[SevenNet-l3i5 (machine-learned potential)] CuAl2-type NiTa₂ [I4/mcm]: volume = 15.7 Å³ per atom; vs observed: volume 15.69 Å³/atom (diffraction)
[DFT-r2SCAN] B₃GaP₄ [P3m1]: volume = 13.6 Å³ per atom